compound; symmetry; system; method; remark; result; experiment
zinc-blende ZnS; #216; (110) surface plane, film 11.6 angstroms in thickness; LDA; -; ionization potential 6.24 eV; ionisation energy = 7.5 eV ((110) face, photoemission)
AlB5N6; #8; 2D slab, layer number N = 1; rev-vdW-DF2; -; "mean nearest-neighbor separation 1.488 Å; thickness t measured between outermost atomic centres 3.238 Å; unit-cell edge length a 4.533 Å"; -
FeCoB; #46; -; MACE-MPA-0 (machine-learned potential); -; formation energy -0.30 eV per atom; -
L11 NiCu; -; (11-20) surface plane, film 6.3 angstroms in thickness; GGA-PBEsol; -; calculated E_gap 0.00 eV; -
SnGeSb4Se8; -; sheet; GGA-PBEsol; doubtful; electron work function 5.45 eV; -
Mg4Ti2SiGeO12; R3; -; HSE; -; calculated E_gap 4.93 eV; -
wurtzite CdSe; P63mc; Bi substituting for Se, 1 in 18; revPBE+D3(BJ); -; "net magnetic moment of the simulation cell (spin only) 0.995 μ_B; highest spin moment of any atom 0.452 μ_B"; -
lanthanum copper oxyselenide; #129; neutral Cu on the Se site, 32 atoms per supercell; GGA-PBEsol; -; "calculated max. energy gap near E_F 0.803 eV; calculated HOMO-LUMO gap 0.000 eV"; undoped LaCuOSe (P4/nmm): band gap = 2.8 eV (direct)
Ti6Pt7Al16; #225; -; GGA-PBE; -; unit-cell edge length a 12.24 Å; -
LiSbTe2; #113; (100) surface plane, film 11.0 angstroms in thickness; rev-vdW-DF2; doubtful: it includes the strain energy of another functional's geometry; specific surface energy 0.37 J/m2; -
WRuIr2O8; Cmmm; neutral Ir vacancy, 24-atom cell; r²SCAN; -; density of states N(E) averaged over approximately E_F ± 0.4 eV 0.359 states/eV per atom; -
CoCuAl4; #123; -; PET-OMat-S (machine-learned potential); -; mean atomic volume 15.7 Å3/atom; -